Simulation summary

We ran r2SCAN meta-GGA on hexagonal sodium antimonide ((0001) plane strained biaxially by +2%) and found that its a-axis lattice constant is 5.426 Å, its c-axis length is 9.449 Å, its D_calc is 2.629 g/cm^3, its mean distance to the closest neighbouring atom is 3.138 Å, its shortest center-to-vertex distance in the Sb coordination polyhedron is 3.133 Å and its distance from Sb to its farthest first-shell neighbor is 3.509 Å. Experimentally, unstrained Na3Sb (Na3As type, P63/mmc) has a = 5.355, c = 9.496 Å. Experimentally, unstrained Na3Sb (hexagonal, P63/mmc) has a density of 2.67 g/cm³ (calculated density). When D022 NbGa₃ (+1.5% biaxial strain in (001), no Poisson relaxation) is calculated with DFT (PBEsol), the mean distance to the closest neighbouring atom is 2.708 Å, the shortest center-to-vertex distance in the Nb coordination polyhedron is 2.708 Å and the distance from Nb to its farthest first-shell neighbor is 2.894 Å. We ran PET-OMAD-S (machine-learned potential) on KHgAs (P63/mmc) and found that its atomic volume is 29.4 Å³/atom. Experimentally, it has a volume of 29.24 Å³/atom (diffraction). When dinickel boride (I4/mcm) is calculated with DFT-LDA, the atomic volume is 8.3 Å³/atom. Experimentally, it has a volume of 8.82 Å³/atom (diffraction). When NaCl-type lithium iodide (under uniaxial strain of -2% in the [001] direction) is calculated with MACE-MPA-0 (machine-learned potential), the lowest q = 0 optical phonon frequency ν_opt (minus sign if imaginary) is 61.81 cm-1. When B1 sodium chloride is calculated with DFT-LDA, the G_VRH is 17.76 GPa, the Young's modulus E in the Hill approximation is 45.01 GPa, the c11 is 70.65 GPa, the c12 is 13.05 GPa, the c44 is 12.71 GPa and the Poisson's ratio from the Hill-averaged bulk and shear moduli is 0.267. As measured, it has a shear modulus of 14.6 GPa, a Young's modulus of 40 GPa (rock salt), a C11 of 48.7 GPa (single crystal, 300 K), a C12 of 12.3 GPa (adiabatic), a C44 of 12.6 GPa (single crystal, 298 K, adiabatic) and a Poisson's ratio of 0.26 (single crystal, 300 K, isotropic average of handbook single-crystal elastic constants). We ran DFT (PBEsol) on zinc-blende aluminum arsenide (F4̄3m) (under uniaxial strain of -2% in the [111] direction) and found that its lowest q = 0 optical phonon frequency ν_opt (minus sign if imaginary) is 356.4 cm-1, its direction-averaged lattice contribution to the thermal conductivity at 300 K is 73.35 W/(m K), its phonon thermal conductivity κph in the plane normal to c at 300 K is 74.56 W/(m K), its c-axis κ_lat at 300 K is 70.94 W/(m K) and its isotropic average of the lattice thermal conductivity tensor at 300 K in the absence of isotopic disorder is 73.35 W/(m K). In experiments on unstrained AlAs (F-43m), the thermal conductivity is 91 W/(m K) (300 K, handbook value). In experiments on unstrained AlAs (zincblende, F-43m), the thermal conductivity is 0.91 W/(cm K) (300 K) and the thermal conductivity is 0.8 W/(cm K). We ran DFT (PBEsol) on In₂PN (P4̄m2) and found that its incompressibility is 91 GPa. We ran DFT (PBEsol) on NiBiSe (P2₁3) and found that its incompressibility is 99 GPa. We ran DFT (PBEsol) on δ-TiCu (P4/mmm) and found that its c13 is 126.6 GPa, its c33 is 209.5 GPa, its c44 is 90.48 GPa, its direction-averaged Drude plasma frequency is 6.522 eV, its basal-plane Drude plasma energy ħω_p is 6.905 eV and its intraband plasma energy for polarisation parallel to the c axis is 5.678 eV. We ran DFT (PBEsol) on GaB₂P₃ (P3m1) (remark: without LO-TO splitting) and found that its highest phonon wavenumber at q = 0 (without LO–TO splitting) is 751 cm-1. When rutile tin dioxide (P4₂/mnm) is calculated with PBEsol+D3 (remark: without LO-TO splitting), the highest phonon wavenumber at q = 0 (without LO–TO splitting) is 732 cm-1. Measurements on SnO2 (P42/mnm) find a highest zone-centre phonon of 781 cm⁻¹ (Raman). We ran GLLB-SC on MgZn₂O₃ (I4̄m2) and found that its hole effective mass (harmonic mean over directions) is 0.886 m_e. When MgTiS₃ (R3̄) is calculated with DFT (PBEsol) (remark: without LO-TO splitting), the highest phonon wavenumber at q = 0 (without LO–TO splitting) is 355 cm-1. We ran SevenNet-0 (machine-learned potential) on Hf₂Pd (I4/mmm) ((001) plane strained biaxially by +1%) and found that its elastic strain energy is 1.527 meV per atom and its mean in-plane stress (negative in compression) is 1.266 GPa. When rock-salt zirconium carbide (under 6 GPa) is calculated with DFT (PBEsol), the density of states N(E) averaged over approximately EF ± 0.2 eV is 0.151 states/eV per atom, the Fermi velocity averaged over the Fermi surface is 5.610 10⁵ m/s, the direction-averaged Drude plasma frequency is 3.249 eV and the (ρλ)_avg over directions is 30.20 10⁻¹⁶ Ω m². We ran PBE0@PBE on Ba2ZnN2 (I4/mmm) and found that its calculated smallest direct gap is 1.955 eV. When rock-salt indium nitride (Fm3̄m) is calculated with PET-OMAD-S (machine-learned potential), the G_VRH is 99.70 GPa, the Young's modulus E in the Hill approximation is 250.7 GPa, the c11 is 270.5 GPa, the c12 is 122.7 GPa, the c44 is 121.8 GPa and the maximum phonon frequency at Γ (simulation cell) is 489.7 cm-1. We ran Tersoff (force field) on zinc-blende silicon carbide ((001) plane strained biaxially by -0.5%) and found that its atomic volume is 10.3 Å³/atom. In experiments on unstrained SiC (F-43m), the volume is 10.35 Å³/atom (diffraction). When B₂NP (Amm2) is calculated with PBE+D3(BJ), the atomic volume is 10.5 Å³/atom. When SrGaSnH (P3m1) ((0001) plane strained biaxially by +0.8%) is calculated with DFT (PBEsol) (remark: without LO-TO splitting), the highest phonon wavenumber at q = 0 (without LO–TO splitting) is 1194 cm-1. When Nb2AsP (P-6m2) is calculated with PET-MAD-S 1.6 (machine-learned potential) (remark: without LO-TO splitting), the highest phonon wavenumber at q = 0 (without LO–TO splitting) is 367 cm-1. When berndtite (tin disulfide) (P3̄m1) is calculated with HSE06@PBE, the calculated smallest direct gap is 2.566 eV. In experiments on it, the smallest direct gap is 2.88 eV (CdI2 type (C6), direct transition, optical absorption). When sodium hexafluoroantimonate (Fm3̄m) is calculated with DFT (PBEsol), the lowest q = 0 optical phonon frequency ν_opt (minus sign if imaginary) is -35.58 cm-1.